Calculated properties

Experimentally, AlPO4 (phase not stated) has an optical gap of 8.1 eV. According to HSE03, berlinite aluminum phosphate has a calculated bandgap energy of 7.16 eV.
At the PET-MAD-S 1.6 (machine-learned potential) level, Ga3NO3 in P63/m (-1.2% biaxial strain in the (10-10) plane) shows an atomic volume of 12.9 Å3/atom.
At the LDA level, WReTe4 in P21/m (at 6 GPa) shows an electronic DOS in a window of about ±0.4 eV centered on the Fermi energy of 0.420 states/eV per atom.
In the lab, unstrained SiO2 (P3121) shows a volume of 12.62 Å³/atom (diffraction). According to PBE, alpha-quartz SiO2 in P3221 (-2.4% uniaxial strain along [0001]) has an atomic volume of 13.2 Å3/atom.
At the LAK level, NbReSTe3 in P3m1 shows a calculated bandgap energy of 0.00 eV.
According to PBEsol, IrCo in R-3m (biaxially strained by -2.4% in the (0001) plane) has an atomic volume of 12.0 Å3/atom.
At the GW (G₀W₀@PBE) level, AlB2N3 in Cm (at 6 GPa) shows a calculated Eg (direct) of 4.873 eV.
At the PBE level, cubic indium nitride (uniaxially strained by -1.5% along [110]) shows a strain energy per atom of 1.606 meV per atom and a σ (uniaxial, tension positive) of -2.137 GPa.
At the HSE06 level, Cu2ScGaO4 in Imm2 shows a calculated Eg (direct) of 2.983 eV.
According to HSE03, tungsten triselenide (WSe3) in P4/ncc has a calculated bandgap energy of 0.57 eV.
At the r2SCAN level, Li2NbSe2 in P-4m2 (P-4m2 chemical order, 67% hetero-pairs) shows an a of 4.159 Å, a c of 6.105 Å, a D_calc of 4.164 g/cm³ and a mean nearest-neighbor separation of 2.567 Å.
At the SCAN level, TiMo2N3 in P-6m2 shows an electronic DOS in a window of about ±0.4 eV centered on the Fermi energy of 0.425 states/eV per atom.
According to PBEsol, In2GaAlO6 in Cm (+2.25% shear strain between [001] and [010]) has an electron effective mass m* of 0.23 m_e.
At the MACE-MPA-0 (machine-learned potential) level, ZnIrAs2 in R3m shows an atomic volume of 22.3 Å3/atom.
According to LDA, LaScAl2O6 in P4/mmm has a single-crystal elastic constant C13 of 129.7 GPa, a single-crystal elastic constant C33 of 404.9 GPa and a single-crystal elastic constant C44 of 130.2 GPa.
According to PBEsol, Ni4Cu5Sn3 in P3m1 has a formation energy from the elements of -0.08 eV/atom.
According to MACE-MPA-0 (machine-learned potential), Y3Sc2GaN6 in P3m1 has an atomic volume of 12.8 Å3/atom.
At the HSE06@PBE level, Ge3Si3N8 in C2 (biaxially strained by +0.75% in the (010) plane) shows a calculated bandgap energy of 4.01 eV.
At the PBE level, BST50 (BaSrTi2O6) in P4mm shows an a of 5.610 Å, a c of 4.077 Å, a D_calc of 5.392 g/cm³, a mean nearest-neighbor separation of 2.081 Å, a shortest O–X distance (X in the first shell) of 1.836 Å and a longest O–neighbour distance in the first coordination sphere of 1.991 Å.
At the SevenNet-l3i5 (machine-learned potential) level, FeNiB2 in Pmc2_1 shows a formation energy from the elements of -0.31 eV/atom.
According to PBE, RbKRhF6 in F-43m (remark: doubtful: it includes the strain energy of another functional's geometry) has a formation energy from the elements of -2.22 eV/atom.
According to PBEsol, GaInAlN3 in Imm2 has a D_calc of 6.886 g/cm³, a mean nearest-neighbor separation of 2.072 Å, an a of 3.038 Å, a b-axis lattice constant of 4.367 Å, a c of 9.217 Å and an average of the 6 shortest interatomic distances from the Ga site of 2.158 Å.
As measured, Pr2NiO4 (Cmce) has a volume of 13.16 Å³/atom (diffraction). According to CHGNet 0.3.0 (machine-learned potential), Pr2NiO4 in I4/mmm has an atomic volume of 14.2 Å3/atom.
At the rev-vdW-DF2 level, WSnTe4 in P-6m2 shows a D_calc of 8.005 g/cm³, a mean nearest-neighbor separation of 2.918 Å, an a of 3.611 Å, a c of 14.93 Å and an average of the 6 shortest interatomic distances from the Sn site of 3.086 Å.